Simulation summary

compound & space group & case & theory & remark & result & expt. \\
\hline
LiBaP & P63/mmc & - & DFT-r2SCAN & - & volume 26 Å³ per atom & - \\
In$_4$GaPAs$_4$ & No. 160 & +3% biaxial strain in the (0001) plane & DFT-r2SCAN & without LO-TO splitting & highest zone-center phonon 340 cm⁻¹ & - \\
Cd2Sn2SSe3 & Pmm2 & - & DFT-r2SCAN & without LO-TO splitting & highest zone-center phonon 185 cm⁻¹ & - \\
VZn$_3$ & No. 194 & - & SevenNet-0 (machine-learned potential) & - & formation energy 0.0 eV per atom & - \\
Cu$_2$AgZn & No. 99 & - & vdW-DF2 & - & calculated band gap 0.0 eV & - \\
Zr2PdIrCu2In2 & P-4m2 & - & DFT-HSE06 & - & formation energy -0.6 eV per atom & - \\
InGa5B2P8 & R3m & - & HISS+SOC & - & calculated smallest direct gap 1.153 eV; hole mass (harmonic mean over directions) 0.363 m_e & - \\
krypton & No. 223 & - & DFT (LDA) & - & calculated smallest direct gap 6.469 eV & Kr (Fm-3m): band gap = 11.6 eV (exciton series limit in absorption and reflection) \\
NbW2 & Fd-3m & - & optB88-vdW & - & density of states within about 0.2 eV of the Fermi level 1.187 states/eV per atom & - \\
KLiSnS$_2$ & No. 12 & at 1 GPa & DFT-HSE06 & - & calculated smallest direct gap 2.458 eV & - \\
Mg$_3$Zn$_2$O$_5$ & No. 166 & +1.6% biaxial strain in the (0001) plane & GAM & - & volume 10 Å³ per atom & - \\
LuScCS & No. 160 & - & DFT-PBEsol & without LO-TO splitting & highest zone-center phonon 508 cm⁻¹ & - \\
Rb3KI4 & Cmmm & -2% biaxial strain in the (001) plane & r2SCAN+D3(BJ)-ATM & - & lowest optical phonon at the zone centre (negative if imaginary) 21.06 cm⁻¹; mean electronic relative permittivity 2.735; long-wavelength refractive index (mean over directions) 1.654 & - \\
CaAgSCl & R-3m & on the lattice of CaAgSeCl & HSE06+D3 & - & lowest optical phonon at the zone centre (negative if imaginary) 46.28 cm⁻¹ & - \\
HfIrSn & No. 216 & - & DFT (LDA) & without LO-TO splitting & highest zone-center phonon 170 cm⁻¹ & - \\
K$_4$SiGeP$_4$ & No. 23 & +2% uniaxial strain along [001], other dimensions held & HISS & - & calculated band gap 2.1 eV & - \\
Sr$_5$SSe$_4$ & No. 139 & at 4 GPa & DFT-r2SCAN & - & lattice constant a 4.299 Å; lattice constant c 30.38 Å; density 4.651 g/cm³; mean distance to the nearest neighbour 3.013 Å; shortest distance from S to its first shell of neighbours 2.972 Å; longest distance from S to its first shell of neighbours 3.040 Å & - \\
MgHg$_2$Zn$_5$S$_8$ & No. 156 & - & DFT-PBEsol & - & formation energy -0.7 eV per atom & - \\
Ba2CuO2Cl & R-3m & - & DFT-r2SCAN & - & calculated band gap 2.6 eV & - \\
Bi$_2$S$_2$Se & No. 160 & - & v2-sregTM & - & hole mass (harmonic mean over directions) 0.526 m_e & - \\
CoPdNi$_4$ & No. 65 & +2.25% biaxial strain in the (001) plane, other dimensions held & DFT-HSE06 & doubtful: the cell isn't fully relaxed & calculated band gap 0.0 eV & - \\
silver indium ditelluride & No. 121 & -1% biaxial strain in the (110) plane & DFT-r2SCAN & - & volume 34 Å³ per atom & unstrained AgInTe2 (I-42d): volume = 33.02 Å³/atom (diffraction) \\
YZn$_3$As$_3$ & No. 194 & - & SevenNet-0 (machine-learned potential) & without LO-TO splitting & highest zone-center phonon 247 cm⁻¹ & - \\
La$_2$LuY$_3$Bi$_6$ & No. 12 & - & r2SCAN+SOC & - & formation energy -1.1 eV per atom & - \\